Computed values

formula & space group & case & theory & remark & result & experiment \\
\hline
Mg2Au2Ga & Immm & +2% biaxial strain in the (010) plane & mBEEF & - & calculated Eg 0.00 eV & - \\
VWMnGe & F-43m, no. 216 & - & SOGGA & not the ground state; doubtful; without LO-TO splitting & highest Γ-point phonon frequency 239 cm-1 & - \\
SrCu & R-3m & +1.5% biaxial strain in the (0001) plane & SCAN+rVV10 & - & N(E) within ~0.2 eV of EF 0.549 states/eV per atom; Fermi velocity averaged over the Fermi surface 5.331 10⁵ m/s & - \\
RuSi2 & P4/mmm, no. 123 & - & DFT (PBEsol) & - & elastic stiffness c13 110.5 GPa; elastic stiffness c33 429.6 GPa; elastic stiffness c44 76.30 GPa; Poisson's ratio (Voigt–Reuss–Hill average) 0.273; polycrystalline longitudinal sound velocity 7.269 km/s; aggregate shear-wave velocity VS 4.061 km/s & - \\
C3H12AlN & R3m & - & r2SCAN+D3(BJ)-ATM & - & average electron effective mass 1.66 mₑ & - \\
Cs2LiCrH6 & P-3m1, no. 164 & NM calculation & vdW-DF2 & doubtful: it includes the strain energy of another functional's geometry & total energy with respect to the ferromagnetically initialized calculation 2237 meV per Cr atom & - \\
Pd2GeS6 & C2/m & - & r2SCAN meta-GGA & doubtful: it includes the strain energy of another functional's geometry & formation energy from the elements -0.29 eV/atom & - \\
CdBeTiSe4 & I-4, no. 82 & - & DFT-LDA & - & volume 23.4 Å^3/atom & - \\
InAl3N2As2 & Cm, no. 8 & - & DFT-LDA & - & N(E) within ~0.2 eV of EF 0.062 states/eV per atom & - \\
36H-SiC & - & +4.5% uniaxial deformation along [0001] & PET-OMAD-S (machine-learned potential) & - & E_strained − E_unstrained 31.25 meV/atom; uniaxial stress (+ tensile, − compressive) 20.91 GPa & - \\
Ru2NiCuAl2 & P4mm, no. 99 & +0.5% uniaxial deformation along [100] & DFT (PBEsol) & - & N(E) within ~0.4 eV of EF 0.853 states/eV per atom; E_strained − E_unstrained 0.134 meV/atom; uniaxial stress (+ tensile, − compressive) 0.688 GPa & - \\
FeSn2 & Fddd, no. 70 & ferromagnetic (001) planes stacked antiferromagnetically & HSE06 hybrid DFT & - & volume 20.5 Å^3/atom & FeSn2 (I4/mcm): volume = 18.92 Å³/atom (295 K, diffraction) \\